DFT results

Pt$_8$Au (I4/mmm, #139), neutral N at an interstitial site (N$_{i}$), 27-atom supercell, Pt-rich conditions by OFR2 (remark: doubtful: it includes the strain energy of another functional's geometry) -> defect formation enthalpy ΔH$_f$ 2.32 eV
Y$_2$Sc$_2$Ge$_2$N (I4/mmm, #139) by r2SCAN+SOC -> density of states N(E) averaged over approximately E$_F$ ± 0.4 eV 0.613 states/eV per atom
rock-salt InAs (Fm-3m), Ag substituting for In, 1 in 16 by r2SCAN meta-GGA (remark: doubtful) -> substitution energy 0.86 eV
YRhAl$_5$ (P4/mmm, #123), neutral Al antisite on the Y site (AlY), 56 atoms per supercell by r2SCAN+rVV10 -> density of states N(E) averaged over approximately E$_F$ ± 0.4 eV 0.274 states/eV per atom
(11$\bar{2}$0) GaAl$_4$P$_2$As$_3$ surface (R3m, #160), 7.9 Å thick film by DFT (PBEsol) -> surface energy 0.83 J/m^2
SrMg$_6$Al$_2$ (P4/mmm, #123), Ca at the Sr position (CaSr), 1 in every 4 substituted by r2SCAN meta-GGA -> density of states N(E) averaged over approximately E$_F$ ± 0.4 eV 0.376 states/eV per atom
SrZn$_2$P$_2$ (P$\bar{3}$m1, #164) by DFT-LDA -> calculated widest gap in the density of states around E$_F$ 0.691 eV, calculated highest occupied to lowest unoccupied eigenvalue gap 0.691 eV [lab value: band gap = 1.7 eV (powder, diffuse reflectance)]
Zr3Pd2In (P4/mmm), (110) surface, 6.6 Å film by DFT (PBEsol) -> surface energy 1.51 J/m^2